GGA-PBE run on TiSi2C3 (space group #119), +3% (001) biaxial strain finished: mean electron effective mass = 0.31 m_e
GGA-PBEsol run on NbCo2Al (space group #123) finished: elastic Debye temperature = 508.4 K
HSE run on CaCd2P2 (space group #164) finished: calculated band gap = 1.81 eV; vs measured: band gap = 1.58 eV (powder, photoluminescence)
GGA-PBEsol run on TiNi2Pt (space group #225) finished: formation energy = -0.49 eV/atom